orthorhombic Ag2SO4 (Fddd): calculated and measured properties

### Formation energy
| source | value | notes |
|---|---|---|
| rev-vdW-DF2 | -0.893 eV/atom | calculated |
| revPBE+D3 | -0.763 eV/atom | calculated |
| PBE+D3(BJ) | -0.895 eV/atom | calculated |
| BLYP | -0.834 eV/atom | calculated |
| PBE0 | -0.955 eV/atom | calculated |
| GGA-PBE | -0.835 eV/atom | calculated |
| revPBE | -0.74 eV/atom | calculated |
| r2SCAN0 | -1.066 eV/atom | calculated |
| BEEF-vdW, with its ensemble's spread | -0.871 eV/atom | calculated |
| r2SCANh | -1.018 eV/atom | calculated |
| MS2 | -0.814 eV/atom | calculated |
| HSE | -0.947 eV/atom | calculated |
| GGA-PBEsol | -0.881 eV/atom | calculated |
| RPBE | -0.751 eV/atom | calculated |
| expt. | -170.5 kcal/mol, or -1.0562 eV/atom | formation enthalpy, II, 298 K |
| expt. | -715 kJ/mol, or -1.06 eV/atom | formation enthalpy, orthorhombic, 298 K |

### Volume
| source | value | notes |
|---|---|---|
| DFT-LDA | 12.81 Å³/atom | calculated |
| PET-OMAD-S+D3(BJ) (machine-learned potential) | 13.04 Å³/atom | calculated |
| vdW-DF3-opt2 | 13.74 Å³/atom | calculated |
| revTPSS | 13.79 Å³/atom | calculated |
| GGA-PBE | 14.74 Å³/atom | calculated |
| r2SCAN+rVV10 | 13.38 Å³/atom | calculated |
| rVV10 | 14.07 Å³/atom | calculated |
| optB86b-vdW | 13.77 Å³/atom | calculated |
| PBE0 | 14.13 Å³/atom | calculated |
| revPBE+D3 | 13.98 Å³/atom | calculated |
| HSE | 14.21 Å³/atom | calculated |
| r²SCAN | 13.68 Å³/atom | calculated |
| MS2 | 13.68 Å³/atom | calculated |
| GGA-PBEsol | 13.48 Å³/atom | calculated |
| expt. | 13.40 Å³/atom | diffraction |

### Density
| source | value | notes |
|---|---|---|
| PBE+D3(BJ) | 5.354 g/cm³ | calculated |
| r²SCAN | 5.41 g/cm³ | calculated |
| r2SCAN+D4 | 5.49 g/cm³ | calculated |
| GGA-PBEsol | 5.456 g/cm³ | calculated |
| GGA-PBE | 5.02 g/cm³ | calculated |
| HSE | 5.21 g/cm³ | calculated |
| r2SCANh | 5.42 g/cm³ | calculated |
| r2SCAN+rVV10 | 5.53 g/cm³ | calculated |
| expt. | 5.46 g/cm³ | 298 K |
| expt. | 5.45 g/cm³ | orthorhombic, 302.4 K |
| expt. | 5.5 g/cm³ | - |

### Band gap
| source | value | notes |
|---|---|---|
| PBE0 | 3.85 eV | calculated |
| MS2 | 1.31 eV | calculated |
| mBJ | 3.37 eV | calculated |
| r²SCAN | 1.69 eV | calculated |
| BLYP | 1.21 eV | calculated |
| HSE | 3.01 eV | calculated |
| GW (G0W0 from r2SCAN) | 3.13 eV | calculated |
| GGA-PBEsol | 1.07 eV | calculated |
| G0W0 with spin-orbit coupling | 3.63 eV | calculated |
| DFT-LDA | 1.05 eV | calculated |
| r2SCAN0 | 4.23 eV | calculated |
| vdW-DF-cx | 1.13 eV | calculated |
| optB86b-vdW | 1.14 eV | calculated |
| SCAN+rVV10 | 1.44 eV | calculated |
| expt. | 3.86 eV | optical gap, at room temperature, by diffuse reflectance, on a polycrystalline sample |